Within PBE0, Ti4Ni2O [No. 227] is found to have a net magnetization of 0.59 μ_B/atom. titanium(II) bromide (TiBr2) [No. 164] was studied in BEEF-vdW (remark: in its own antiferromagnetic order), where its net magnetization equals 0.00 μ_B/atom. When EuIn2As2 (P63/mmc) is measured, the saturation moment per atom is 1.4 μB (hexagonal, single crystal, in a saturating field, 5 K, SQUID magnetisation). Within PBE+D3, EuIn2As2 [P63/mmc] is found to have a net magnetization of 1.40 μ_B/atom. C15 LaPt2 was studied in vdW-DF3-opt2, where its net magnetization equals 0.00 μ_B/atom. In experiments on MnPtGa (P63/mmc), the saturation moment per atom is 1.1 μB (single crystal, 2 K, SQUID-VSM magnetometry). hexagonal MnPtGa was studied in HSE06+D3, where its net magnetization equals 1.42 μ_B/atom. Within rev-vdW-DF2, γ-tungsten oxide (W18O49) is found to have a net magnetization of 0.00 μ_B/atom. Within revTPSS, orthorhombic cobalt monophosphide is found to have a net magnetization of 0.00 μ_B/atom. In the lab, Fe3Sn2 (R-3m) shows a net moment of 1.18 μB/atom (roughly, at 5 K). kagome Fe3Sn2 [No. 166] was studied in r2SCANh, where its net magnetization equals 1.64 μ_B/atom. uvarovite (Ca3Cr2Si3O12) was studied in BEEF-vdW (remark: in its own antiferromagnetic order), where its net magnetization equals 0.00 μ_B/atom. Within r2SCAN+rVV10, orthorhombic iridium monosilicide is found to have a net magnetization of 0.00 μ_B/atom. B2 HoRh was studied in r2SCAN+D3 (remark: 4f moments left out), where its net magnetization equals 0.00 μ_B/atom. Within B3LYP, dicobalt silicide (Co2Si) [No. 62] (remark: in its own antiferromagnetic order) is found to have a net magnetization of 0.00 μ_B/atom. ilmenite cobalt titanium trioxide was studied in vdW-DF-cx (remark: in its own antiferromagnetic order), where its net magnetization equals 0.00 μ_B/atom. B2 LuPd was studied in OFR2, where its net magnetization equals 0.00 μ_B/atom. As measured, FeBr2 (P-3m1) has a saturation moment per atom of 1.416 μB (in a saturating field, 4.2 K, magnetization above the metamagnetic transition at 3.15 T). Within GGA-PBE, iron dibromide (FeBr2) [No. 164] (remark: in its own antiferromagnetic order) is found to have a net magnetization of 0.00 μ_B/atom. vanadium trichloride (VCl3) [No. 148] was studied in BEEF-vdW, where its net magnetization equals 0.50 μ_B/atom. Cr23C6 [No. 225] was studied in revPBE, where its net magnetization equals 0.00 μ_B/atom. Within r²SCAN, fcc Ir [Fm-3m] is found to have a net magnetization of 0.00 μ_B/atom. Within revPBE, honeycomb sodium iridate (remark: in its own antiferromagnetic order) is found to have a net magnetization of 0.00 μ_B/atom. In experiments on MnAs (P63/mmc), the saturation moment per atom is 1.725 μB (hexagonal NiAs-type, 4.2 K). Within SCAN, NiAs-type manganese monoarsenide is found to have a net magnetization of 1.79 μ_B/atom. Within rVV10, potassium red bronze (KMo3O9) is found to have a net magnetization of 0.00 μ_B/atom. Within r2SCAN0, hexagonal copper(II) sulphide is found to have a net magnetization of 0.00 μ_B/atom. Within optB88-vdW, monoclinic Fe4Al13 is found to have a net magnetization of 0.00 μ_B/atom. Mn3Ta2O8 [No. 88] was studied in vdW-DF-cx (remark: in its own antiferromagnetic order), where its net magnetization equals 0.00 μ_B/atom. mcconnellite (copper(I) chromite) was studied in HSE06+D3 (remark: in its own antiferromagnetic order), where its net magnetization equals 0.00 μ_B/atom. crednerite (CuMnO2) was studied in rev-vdW-DF2 (remark: in its own antiferromagnetic order), where its net magnetization equals 0.00 μ_B/atom. Within rVV10, GdFe3(BO3)4 [R32] (remark: in its own antiferromagnetic order) is found to have a net magnetization of 0.00 μ_B/atom. Within r2SCANh, HoMnO3 [P63cm] (remark: 4f moments left out) is found to have a net magnetization of 0.27 μ_B/atom. Within r²SCAN, iridium(IV) oxide (IrO2) [No. 136] is found to have a net magnetization of 0.00 μ_B/atom. When LiFePO4 (Pnma) is measured, the saturation moment per atom is 0.6286 μB (orthorhombic olivine, single crystal, in a saturating field, 5 K, pulsed-field magnetization). triphylite (lithium iron(II) phosphate) was studied in HSEsol (remark: in its own antiferromagnetic order), where its net magnetization equals 0.00 μ_B/atom. Within B3LYP, manganous bromide (MnBr2) [No. 164] (remark: it relaxed far from the starting structure; in its own antiferromagnetic order) is found to have a net magnetization of 0.00 μ_B/atom. Within optB88-vdW, Fe2P-type dinickel phosphide is found to have a net magnetization of 0.00 μ_B/atom.